First-principles data

MS1 predicts that ScInGaAlO6 (space group R3) has a volume of 10.5 Å³ per atom. HSE06 gives HfTaNb2Ni4Si8 (space group No. 107) (opposite spins on successive (110) layers) a density of states within about 0.4 eV of the Fermi level of 0.327 states/eV per atom and a largest spin moment on one atom of 0.098 μB. rVV10 predicts that C6H4BBrO2 (space group No. 15) has a volume of 11.6 Å³ per atom. Experiment gives C6H4BBrO2 (C2/c) a volume of 12.09 Å³/atom (120 K, diffraction). r2SCAN predicts that VRuCoNi (space group No. 47) (remark: doubtful) has an energy of formation of -0.18 eV per atom. HSE06 gives Mg2AgAlTe4 (space group I-42m) a volume of 32.2 Å³ per atom. SevenNet-l3i5 (machine-learned potential) gives RbLiGeF6 (space group P312) (+3% biaxial strain in the (11-20) plane, other dimensions held) an energy relative to the unstrained cell of 5.396 meV/atom and a mean in-plane stress, positive in tension of 1.642 GPa. rVV10 predicts that C5H11NO2 (space group No. 14) (remark: doubtful: two programs disagree under rVV10) has a mean electron mass of 1.51 electron masses. r²SCAN+rVV10 predicts that ZrSPo (space group Pnma) has a volume of 28.4 Å³ per atom. PBEsol gives RuCu5Al4 (space group No. 156) a volume of 13.2 Å³ per atom. PBEsol gives Hf2MnIr2NiAl2 (space group No. 115) a bulk modulus of 208 GPa. r2SCAN gives In4C3 (space group No. 166) (ε_[11-20] = +3%, uniaxial) a density of states within about 0.2 eV of the Fermi level of 0.026 states/eV per atom, an energy relative to the unstrained cell of 7.122 meV/atom and a uniaxial stress, positive in tension of 4.501 GPa. r2SCAN gives KCdCO3H (space group P-6m2) a density of 3.772 g/cm³, a mean distance to the nearest neighbour of 1.661 Å, a lattice constant a of 5.293 Å, a lattice constant c of 3.857 Å and a mean distance from the H site to its 2 nearest neighbours of 1.929 Å. MACE-MPA-0+D3(BJ) (machine-learned potential) gives ordered Mg0.5Zn0.5O (space group No. 6) a volume of 12.0 Å³ per atom. LDA gives C44H34N2S6 (space group No. 2) a volume of 9.2 Å³ per atom. TM gives Mn2Rh3As (space group No. 164) a density of states within about 0.2 eV of the Fermi level of 0.471 states/eV per atom, a spin polarisation near the Fermi level of 26.95 % and a largest spin moment on one atom of 3.767 μB. PBEsol predicts that Ti6IrBi (space group No. 200) has a bulk modulus of 146 GPa. r2SCAN predicts that Sc3Fe2Co6Ni (space group No. 166) has an energy of formation of -0.23 eV per atom. optB88-vdW gives ordered In0.2Sc0.8N (space group No. 87) (-1.5% isotropic strain within the (001) plane) a mean electron mass of 0.52 electron masses. revTPSS predicts that CuSO4 (space group I-4) has a largest spin moment on one atom of 0.654 μB. Measurements on CuSO4 (Pnma) find an ordered moment of 1 μB (powder, for Cu, neutron diffraction). PBEsol predicts that Bi2O3 (space group P31c) (-2.4% biaxial strain in the (0001) plane) has an energy relative to the unstrained cell of 8.819 meV/atom and a mean in-plane stress, positive in tension of -3.982 GPa. r2SCAN gives FePt5 (space group No. 123) (up-up-down spin configuration) a density of states within about 0.4 eV of the Fermi level of 1.098 states/eV per atom, a spin polarisation near the Fermi level of -3.24 %, a largest spin moment on one atom of 3.345 μB and an energy relative to the parallel start of 98.51 meV per Fe atom. PET-MAD-S 1.6 (machine-learned potential) gives Zr4N3 (space group R-3m) an elastic constant C44 of 91.75 GPa, a Poisson's ratio (Hill average) of 0.246, a longitudinal speed of sound in a polycrystal of 6.609 km/s, a transverse speed of sound in a polycrystal of 3.834 km/s and an elastic Debye temperature of 523.4 K. WC gives Mg2GaVO6 (space group No. 146) a hole mass (harmonic mean over directions) of 1.248 m_e. HSE06+D3(BJ) predicts that TiVHf2S8 (space group P-3m1) has a largest spin moment on one atom of 1.145 μB.